ordered Sn₀.₂₅Si₀.₇₅O₂ (C2, no. 5), neutral missing O atom (site 4 of 4), 24-atom cell, from the pure elements | PBE+D3 (remark: doubtful: it includes the strain energy of another functional's geometry) | defect formation enthalpy ΔHf: 3.35 eV
Ge₂MoRu(100) surface (P2₁, no. 4), 14.7 Å film | r²SCAN | electron work function: 4.59 eV
ordered W₀.₅Mo₀.₅N (Pmn2₁, no. 31) | PBEsol | length of lattice vector a: 2.835 Å | b: 11.40 Å | cell parameter along the c axis: 4.912 Å
Ge₂Sb₂Se₅ (Cm, no. 8) | r²SCAN (remark: doubtful: it includes the strain energy of another functional's geometry) | formation energy: -0.17 eV atom⁻¹
S₂W (P6₃/mmc, no. 194), isolated sheet, 2 layers | PBE0@PBE | computed bandgap: 2.55 eV; vs measured: S2W (monolayer, P63/mmc): optical gap = 1.97 eV (monolayer, photoluminescence)
GeSSe (P3m1, no. 156), isolated sheet, 3 layers | PBE+D3(BJ) | energy of cleavage: 0.39 J/m2
rock-salt ZrN (Fm-3m), S substituting for N, 1 in 16 | LDA | DOS near EF (about ±0.4 eV): 0.318 states/eV per atom
MoRu₃ (P6₃/mmc, no. 194) | MACE-MPA-0 (machine-learned potential) | V/N: 14.5 Å³/atom